First-principles data

At the r2SCAN level, Al substituting for Sn in Ti2ZnSn (P4/mmm) (1 in 8) shows an a of 4.040 Å, a c of 4.135 Å, an average distance from the dopant site to its 12 nearest neighbors of 2.815 Å and a relative change in mean atomic volume of -1.015 %.
According to r2SCAN, sulfur at the arsenic position (SAs) in CsAsH (C2/m, No. 12) (1 out of 12) has an a of 12.49 Å, a b lattice parameter of 5.521 Å, a c of 5.300 Å, a mean distance between the dopant and the closest atom of 1.415 Å and a relative change in mean atomic volume of 2.819 %.
According to HSE06, iodine at the sulfur position (IS) in AlPSSe₃ (P1, No. 1) (1 out of 8) has an a of 5.926 Å, a b lattice parameter of 5.953 Å, a c of 6.204 Å, an average distance from the dopant site to its 2 nearest neighbors of 2.747 Å and a relative change in mean atomic volume of 2.468 %.
According to r2SCAN, BaTi₄S₈ (R3̄m, No. 166) has an a of 6.884 Å and a c of 22.86 Å.
According to r2SCAN, Sr₂MgIn₃Al₄ (P4̄m2, No. 115) has an a of 4.599 Å and a c of 11.84 Å.
When LaCo3Ga2 (P6/mmm) is measured, a = 8.892, c = 4.176 Å (HoNi2.6Ga2.4 type). According to r2SCAN, LaCo₃Ga₂ (P6/mmm, No. 191) has an a of 8.978 Å and a c of 4.009 Å.
Measurements on RbIn5S8 (C2/m) find a = 18.953, b = 3.846, c = 9.208 Å (cell quoted from ICSD 40877, on the paper's own axes). According to r2SCAN, RbIn₅S₈ (C2/m, No. 12) has an a of 19.12 Å, a b lattice parameter of 3.883 Å, a c of 9.346 Å and a β angle of the conventional unit cell of 103.1 °.
According to r2SCAN, Hf₂MoPt (P4/mmm, No. 123) has an a of 3.338 Å and a c of 6.473 Å.